Simulation summary

At the DFT-PBEsol level, α-cristobalite SiO2 (P41212) (+2.25% shear strain between [110] and [001]) shows a mean NN distance of 1.618 angstrom, a minimum distance from Si to its nearest neighbors of 1.616 angstrom and a longest center-to-vertex distance in the Si coordination polyhedron of 1.622 angstrom.
According to PET-OMAD-S (machine-learned potential), gamma-Si3N4 (Fd-3m) has a mean atomic volume of 8.3 Å³/atom. Experiment gives Si3N4 (P63/m) a volume of 10.39 Å³/atom (200 K, diffraction).